Simulation summary

| compound | space group | system | experiment | method | remark | result |
|---|---|---|---|---|---|---|
| gamma-indium monoselenide | - | - | band gap = 1.25 eV (γ, single crystal, 298 K, PL peak energy, exfoliated multilayer flake about 20 nm thick, photoluminescence) | DD-r2SCANH with spin-orbit coupling | - | calculated band gap 1.54 eV |
| KAgF2 | P63/mmc | - | - | DFT (r2SCAN) | - | volume 16.4 Å³ per atom |
| sodium orthovanadate (Na<sub>3</sub>VO<sub>4</sub>) | Pmn2<sub>1</sub> | - | - | DFT (r2SCAN) | - | shear modulus 17 GPa; Young's modulus 47 GPa |
| ordered Sc<sub>0.25</sub>Al<sub>0.75</sub>N | Pmn2<sub>1</sub> | - | - | DFT (r2SCAN) | - | shear modulus 94 GPa; Young's modulus 241 GPa |
| CsSc3Hf2N6 | P-3m1 | - | - | DFT (r2SCAN) | - | energy of formation -1.82 eV per atom |
| In2SbAs | P212121 | - | - | r2SCAN+rVV10 | - | shear modulus 21 GPa; Young's modulus 50 GPa |
| NbO(AsO<sub>4</sub>) | P4/n | - | - | hybrid DFT (HSE06) | - | calculated band gap 4.84 eV |
| Tl<sub>2</sub>Ag<sub>2</sub>TiTe<sub>4</sub> | P4<sub>2</sub>/mcm | - | - | DFT (r2SCAN) | - | density 6.65 g/cm³; energy above competing phases -9 meV/atom; cohesive energy 3.09 eV/atom |
| NbRh | P4/mmm | - | - | DFT (r2SCAN) | - | density 10.40 g/cm³; energy above competing phases 0 meV/atom; cohesive energy 6.39 eV/atom; states at Fermi level 0.79 per eV per atom |
| Nb<sub>13</sub>Co<sub>11</sub>Ge<sub>12</sub> | Pm | compare: mixture | - | RPBE against the same mixture relaxed again | - | energy in RPBE above the mixture of its competing phases 89 meV per atom |
| WMn2B4 | Immm | - | - | DFT (r2SCAN) | - | largest atomic moment 2.16 μB; magnetisation 0.82 T; size of the spin polarisation at Fermi level 29 %; lead of parallel spins over the best other order 19 meV per magnetic atom |
| aluminum sulfide (Al<sub>2</sub>S<sub>3</sub>) | R-3c | - | Al2S3 (P61): formation enthalpy = -724 kJ/mol (single crystal, 298 K) | hybrid DFT (HSE06) | - | energy of formation -1.17 eV per atom |
| (111)-oriented W<sub>3</sub>Ni<sub>2</sub>CP surface | Fd-3m | slab: large | - | DFT (r2SCAN) | - | adsorption energy of N by r2SCAN -2.20 eV; adsorption energy of O by r2SCAN -2.00 eV; adsorption energy of N less that of O by r2SCAN -0.19 eV |
| AlCrV<sub>2</sub>O<sub>6</sub> | R3 | - | - | hybrid DFT (HSE06) | - | largest atomic moment 2.43 μB; magnetisation 0.00 T; lead of parallel spins over the best other order -17 meV per magnetic atom |
| Sr<sub>5</sub>PbIr<sub>4</sub>O<sub>18</sub> | P1 | - | - | DFT (r2SCAN) | - | shear modulus 30 GPa; Young's modulus 79 GPa |
| (010)-oriented HfNTe surface | P2/c | - | - | DFT (r2SCAN) | - | work function 4.79 eV |
| (111)-oriented Mg<sub>2</sub>Pd<sub>6</sub>B surface | Fm-3m | - | - | DFT (r2SCAN) | - | work function 4.52 eV |
| zinc hydroxyfluoride (Zn(OH)F) | Pnma | (100)-oriented surface | - | DFT (r2SCAN) | - | surface energy 0.54 J/m² |
| Nb<sub>2</sub>Bi<sub>2</sub>O | I4/mmm | - | - | r2SCAN+rVV10 | - | energy of formation -0.75 eV per atom |
| Ca<sub>5</sub>Ir<sub>2</sub>ICl | R3m | - | - | DFT (r2SCAN) | - | energy of formation -0.79 eV per atom |
| LaNiRu | Imma | - | - | DFT-PBEsol | - | density 9.73 g/cm³; energy above competing phases -10 meV/atom; states at Fermi level 0.79 per eV per atom |
| LiSr<sub>15</sub>(O<sub>2</sub>)<sub>16</sub> | Cm | - | - | r2SCAN0 | - | calculated band gap 2.03 eV |
| Cu<sub>2</sub>SiSe<sub>3</sub> | Cc | - | - | the study of doping limits (r2SCAN, against HSE06's band edges) | - | p-type doping limit above the valence-band top -0.58 eV; n-type doping limit below the conduction-band bottom 0.71 eV |
| cubic neodymium oxide | - | neutral Nd vacancy (VNd) | - | DFT (r2SCAN) | 4f moments left out | change of the net moment by a vacancy 1 μB |
| LaMn2AuTe2O12 | P-1 | - | - | r2SCAN+U | - | energy of formation -1.68 eV per atom |
| samarium metaphosphate(110) | C222₁ | - | - | r2SCAN+rVV10 | 4f levels left out | semilocal electron affinity 0.74 eV; semilocal ionisation energy 7.02 eV |
| CuZn<sub>2</sub>AlS<sub>4</sub> | Pmn2<sub>1</sub> | - | - | hybrid DFT (HSE06) | - | calculated band gap 3.16 eV |
| Sr7Pb2Ta2N6 | C2 | - | - | r2SCAN+rVV10 | - | density 6.13 g/cm³; energy above competing phases 54 meV/atom; cohesive energy 4.97 eV/atom |
| claudetite (arsenic trioxide) | - | - | volume = 15.41 Å³/atom (diffraction) | r2SCAN+rVV10 | - | volume 15.3 Å³ per atom |
| Zn<sub>8</sub>B<sub>12</sub>O<sub>25</sub> | P-43m | - | - | r2SCAN+rVV10 | - | energy of formation -2.30 eV per atom |
| Li<sub>2</sub>MgB<sub>4</sub>C<sub>4</sub> | P2/c | - | - | r2SCAN+rVV10 | - | net moment 0.00 μB per atom |
| Sr23AgZr4O32 | Cmmm | - | - | PBE0 | - | volume 17.2 Å³ per atom |